Calculated properties

MnFe4Ga in P-1 | r²SCAN | net spin moment 2.31 μ_B/atom
rankinite (Ca₃Si₂O₇) | r²SCAN | volume per atom 13.4 Å3/atom [experimental value: volume 13.51 Å³/atom (diffraction)]